DFT results

monoclinic La₂MgIrO₆ in P2₁/c was studied in DFT-r2SCAN, where its computed min. direct gap equals 0.17 eV. Within DFT-HSE06, monoclinic Ba₂Sn₃O₈ in C2/m is found to have a computed min. direct gap of 4.40 eV. orthorhombic CuGeAsTe in Pca2₁ was studied in DFT-HSE06, where its computed min. direct gap equals 0.35 eV and its computed Eg (with SOC) equals 0.21 eV. orthorhombic LaTiO₂N in I2₁2₁2₁ was studied in r²SCANh, where its computed min. direct gap equals 2.27 eV, its computed Eg (with SOC) equals 2.23 eV, its volumetric mass density equals 6.34 g/cc and its energy relative to the most stable decomposition products equals -12 meV atom⁻¹. Within DFT-HSE06, Li2Cd2W2O9 in P-3c1 is found to have a computed min. direct gap of 3.99 eV, a computed Eg (with SOC) of 3.93 eV, a volumetric mass density of 6.53 g/cc and an energy relative to the most stable decomposition products of 52 meV atom⁻¹. Within DFT-HSE06, monoclinic Fe₃Se₄S₂ in Pm is found to have a computed min. direct gap of 1.53 eV and a computed Eg (with SOC) of 1.52 eV. As measured, MgTi2O2(PO4)2 (P21/c) has a band gap of 3.37 eV (powder, diffuse reflectance). MgTi2O2(PO4)2 in P21/c was studied in DFT-HSE06, where its computed min. direct gap equals 5.19 eV. monoclinic Sn₂OF₂ in C2/m was studied in DFT-HSE06, where its computed min. direct gap equals 3.28 eV and its computed Eg (with SOC) equals 3.11 eV. monoclinic Ga₂Si₂O₇ in C2/c was studied in DFT-HSE06, where its computed min. direct gap equals 6.06 eV. Within DFT-HSE06, SnP2S6 in R3 is found to have a computed min. direct gap of 2.37 eV. Within optB86b-vdW, monoclinic ScSbS₃ in C2/m is found to have a computed min. direct gap of 0.97 eV. Within DFT-HSE06, RbGdHgS3 in Cmcm is found to have a computed min. direct gap of 2.92 eV and a computed Eg (with SOC) of 2.87 eV. Within DFT-HSE06, NaCaAsO4 in Pnma is found to have a computed min. direct gap of 5.71 eV. Experiment gives CuAlTe2 (I-42d) a band gap of 2.06 eV and a band gap of 2.06 eV (approximate). Within DFT-HSE06, chalcopyrite CuAlTe₂ is found to have a computed min. direct gap of 2.21 eV and a computed Eg (with SOC) of 2.00 eV. SrPt4As6 in C2/c was studied in DFT-HSE06, where its computed min. direct gap equals 0.51 eV and its computed Eg (with SOC) equals 0.49 eV. As measured, CdIn2Te4 (I-4) has a smallest direct gap of 1.25 eV (293 K, unpolarized, optical absorption). defect chalcopyrite CdIn2Te4 in I-4 was studied in DFT-HSE06, where its computed min. direct gap equals 1.67 eV. triclinic Ba₂MoO₅ in P1 was studied in DFT-HSE06, where its computed min. direct gap equals 4.05 eV, its computed Eg (with SOC) equals 3.90 eV, its volumetric mass density equals 4.77 g/cc and its energy relative to the most stable decomposition products equals 36 meV atom⁻¹. orthorhombic GaBr in Cmcm was studied in DFT-HSE06, where its computed min. direct gap equals 2.03 eV and its computed Eg (with SOC) equals 1.90 eV. Within DFT-HSE06, cubic Ca₆MnO₈ in Fm-3m is found to have a computed min. direct gap of 3.87 eV. Within DFT-HSE06, monoclinic Na₂MgSiO₄ in Pc is found to have a computed min. direct gap of 5.83 eV. Within DFT-HSE06, orthorhombic RbZnScS₃ in Cmcm is found to have a computed min. direct gap of 3.25 eV. In the lab, Al2S3 (α, P61) shows a band gap of 4.1 eV (300 K). Within DFT-HSE06, rhombohedral Al₂S₃ in R-3c is found to have a computed min. direct gap of 3.69 eV. Within DFT-HSE06, HfB2O5 in P21/c is found to have a computed min. direct gap of 6.42 eV and a computed Eg (with SOC) of 6.27 eV. Within DFT-HSE06, triclinic AlSb₂Te₂Br₄ in P-1 is found to have a computed min. direct gap of 1.41 eV. DyAgSe2 in I41md was studied in DFT-HSE06 (remark: 4f levels left out), where its computed min. direct gap equals 2.47 eV. SiSe in Pmma was studied in DFT-HSE06, where its computed min. direct gap equals 0.72 eV and its computed Eg (with SOC) equals 0.72 eV. BaNiTeO6 in P312 was studied in r²SCANh, where its computed min. direct gap equals 2.75 eV, its volumetric mass density equals 5.46 g/cc and its energy relative to the most stable decomposition products equals 16 meV atom⁻¹. Within DFT-HSE06, tetragonal ordered Cd₀.₅Zn₀.₅Te in I-42d is found to have a computed min. direct gap of 1.85 eV and a computed Eg (with SOC) of 1.55 eV. Measurements on PbO (P4/nmm) find a smallest direct gap of 2.84 eV (300 K, optical absorption). Within DFT-HSE06, orthorhombic PbO in Pmn2₁ is found to have a computed min. direct gap of 2.85 eV. In experiments on CsGeI3 (R3m), the band gap is 1.63 eV. Within r²SCAN+rVV10, rhombohedral CsGeI₃ is found to have a computed min. direct gap of 0.83 eV. Within DFT-HSE06, Ba2Zn(PO4)2 in P21/c is found to have a computed min. direct gap of 6.39 eV and a computed Eg (with SOC) of 6.39 eV. Within DFT-HSE06, Ba4IrO6 in R-3c is found to have a computed min. direct gap of 1.53 eV.